First-principles data

Ba2BiNbO6 (space group Amm2) (at 5 GPa) was studied in DFT (PBEsol) (remark: doubtful: the k-mesh, or the interpolation on it, may be too coarse), where its volume equals 16 Å³/atom. Within PET-OMat-S (machine-learned potential), the Ir-Co-Al compound IrCoAl2 (space group P21) is found to have a volume of 13 Å³/atom. RuFe (space group Pm-3m) was studied in DFT (PBE), where its volume equals 13 Å³/atom. HfSnSe4 (space group Cmmm) was studied in DFT (PBE), where its volume equals 28 Å³/atom. c-titanium disulfide was studied in PET-MAD-S 1.6 (machine-learned potential), where its volume equals 20 Å³/atom. In the lab, TiS2 (C2/m) shows a volume of 39.12 Å³/atom (diffraction). Within DFT (PBE), ordered Sc0.5Al0.5N (space group P3m1) is found to have a volume of 13 Å³/atom. Within DFT (PBEsol), the Fe-Mo compound FeMo2 (space group P-3m1) (P-3m1 order with 42% unlike pairs) is found to have a volume of 14 Å³/atom. Within optB88-vdW, Hf2CSi (space group R-3m) is found to have a volume of 16 Å³/atom. Within DFT (PBEsol), FeNiF4 (iron nickel fluoride) (space group Cmmm) is found to have a volume of 11 Å³/atom. Within optB86b-vdW, MnFePd6 (space group P4/mmm) is found to have a volume of 14 Å³/atom. GaAlO3 (gallium aluminum oxide) (space group Cm) (+1% biaxial strain in the (001) plane) was studied in SevenNet-l3i5 (machine-learned potential), where its volume equals 10 Å³/atom. ZrGeN2 (space group P4/mmm) was studied in DFT (r2SCAN), where its volume equals 12 Å³/atom. Within DFT (PBEsol), the Fe-Co-Mn-Ni compound Fe2Co3MnNi2 (space group Pmmm) is found to have a volume of 11 Å³/atom. Pb3SnSTe3 (space group P4/mmm) (-0.5% biaxial strain in the (001) plane) was studied in SevenNet-l3i5 (machine-learned potential), where its volume equals 33 Å³/atom. Ti2CO2 (space group I-4m2) was studied in PBE+D3(BJ), where its volume equals 13 Å³/atom. Y4PTe3 (space group Pm-3m) was studied in DFT (PBE), where its volume equals 28 Å³/atom. Within DFT-LDA, ordered Ge0.25Si0.75 (space group Pmn21) (-1.5% biaxial strain in the (001) plane) is found to have a volume of 20 Å³/atom. Within GFN1-xTB (tight binding), Co2PtNiSi4 (space group Pm) (remark: doubtful: it relaxed to a cell whose proportions differ from the given one's by over 8%) is found to have a volume of 14 Å³/atom. Within PET-OMat-S (machine-learned potential), Fe3Co3Ga2C (iron cobalt gallium carbide) (space group P4mm) (at 4.5 GPa) is found to have a volume of 11 Å³/atom. Within PET-OMat-S (machine-learned potential), cadmium sulfide (space group R3m) (started as R3m (form 1)) is found to have a volume of 26 Å³/atom. As measured, CdS (F-43m) has a volume of 24.81 Å³/atom (diffraction). Within GFN1-xTB (tight binding), 4H-SiC (space group P63mc) (-2.4% uniaxial strain along [0001]) is found to have a volume of 11 Å³/atom. When unstrained SiC (24-layer polytype, R3m) is measured, the volume is 10.37 Å³/atom (diffraction). B2 MgAu (space group Pm-3m) (at 5 GPa) was studied in DFT (PBEsol), where its volume equals 16 Å³/atom. Experiment gives MgAu (Pm-3m) at ambient pressure a volume of 17.48 Å³/atom (diffraction). ordered Hf0.5Zr0.5O2 (space group Pmmn) was studied in r2SCAN+D3(BJ)-ATM, where its volume equals 11 Å³/atom. Within PET-MAD-S 1.6 (machine-learned potential), TiO2-II (space group Pbcn) (+1.5% biaxial strain in the (010) plane) is found to have a volume of 10 Å³/atom. In experiments on unstrained TiO2 (P42/mnm), the volume is 10.41 Å³/atom (diffraction).